{"formula": "SrGeO4H2", "sg": "I-42d, no. 122", "xc": "DFT (r2SCAN)", "atomic volume [Å^3/atom]": 11.3}
{"formula": "Ni5Lu", "sg": "P6/mmm, no. 191", "xc": "DFT (r2SCAN)", "atomic volume [Å^3/atom]": 12.9, "experiment": "volume 13.39 Å³/atom (diffraction)"}
{"formula": "Bi3Ba", "sg": "Pm-3m, no. 221", "xc": "r2SCAN+rVV10", "atomic volume [Å^3/atom]": 33.4}
{"formula": "TaMoC", "sg": "C2/m", "xc": "DFT (r2SCAN)", "atomic volume [Å^3/atom]": 13.1}
{"formula": "Ba2Cd2Bi3", "sg": "C2/m", "xc": "r2SCAN+rVV10", "atomic volume [Å^3/atom]": 35.5}
{"formula": "Mn3Ta", "sg": "Fm-3m, no. 225", "xc": "DFT (r2SCAN)", "atomic volume [Å^3/atom]": 14.9}
{"formula": "Rb2DyP5O15", "sg": "Cc", "xc": "DFT (r2SCAN)", "atomic volume [Å^3/atom]": 13.9}
{"formula": "Ga2Mn6C", "sg": "Fm-3m, no. 225", "xc": "DFT (r2SCAN)", "atomic volume [Å^3/atom]": 13.1}
{"formula": "Gd2Au3In5", "sg": "Cmc21", "xc": "DFT (r2SCAN)", "atomic volume [Å^3/atom]": 22.9}
{"formula": "HgSrBr4", "sg": "I41/a, no. 88", "xc": "DFT (r2SCAN)", "atomic volume [Å^3/atom]": 32.6}
{"formula": "BaSe3", "sg": "P-421m, no. 113", "xc": "vdW-DF-cx", "atomic volume [Å^3/atom]": 27.2, "experiment": "volume 28.15 Å³/atom (diffraction)"}
{"formula": "Sc2CdSe4", "sg": "Fd-3m, no. 227", "xc": "DFT (r2SCAN)", "atomic volume [Å^3/atom]": 25.6}
{"formula": "PdCo7", "sg": "P-6m2, no. 187", "xc": "DFT (r2SCAN)", "atomic volume [Å^3/atom]": 11.3}
{"formula": "scheelite-type MoSrO4", "xc": "r2SCAN+rVV10", "atomic volume [Å^3/atom]": 14.4, "experiment": "volume 14.71 Å³/atom (diffraction)"}
{"formula": "Sn2Ge2O7", "sg": "P-1", "xc": "r2SCAN+rVV10", "atomic volume [Å^3/atom]": 13.4}
{"formula": "Ta6Nb5Rh", "sg": "Immm", "xc": "DFT (PBEsol)", "atomic volume [Å^3/atom]": 17.2}
{"formula": "TiMnCa2O6", "sg": "P21/c, no. 14", "xc": "r2SCAN+U", "atomic volume [Å^3/atom]": 10.7}
{"formula": "Ga5Y9S21", "sg": "R3, no. 146", "xc": "hybrid DFT (HSE06)", "atomic volume [Å^3/atom]": 21.1}
{"formula": "chalcopyrite GaAgS2", "sg": "I-42d, no. 122", "xc": "DFT (r2SCAN)", "atomic volume [Å^3/atom]": 21.5, "experiment": "volume 21.30 Å³/atom (diffraction)"}
{"formula": "ThLa4Sb5", "sg": "I4/m, no. 87", "xc": "DFT (r2SCAN)", "atomic volume [Å^3/atom]": 34.6}
{"formula": "SnBeAg2S4", "sg": "I-4, no. 82", "xc": "DFT (r2SCAN)", "atomic volume [Å^3/atom]": 21.2}
{"formula": "In3Sc7", "sg": "Immm, no. 71", "xc": "r2SCAN+rVV10", "atomic volume [Å^3/atom]": 22.9}
{"formula": "ZrNb2O6", "sg": "P42/mnm", "case": "no spin", "xc": "r2SCAN+rVV10", "atomic volume [Å^3/atom]": 12.1}
{"formula": "RuLuCa2O6", "sg": "P21/c, no. 14", "xc": "DFT (r2SCAN)", "atomic volume [Å^3/atom]": 12.4}